Simulation summary

| compound | space group | functional | atomic volume [Å3/atom] | measured |
|---|---|---|---|---|
| CsLiSO4 | F-43m, cubic | r2SCAN+D4 | 16.8 | CsLiSO4 (Pnma): volume 16.25 Å³/atom (diffraction) |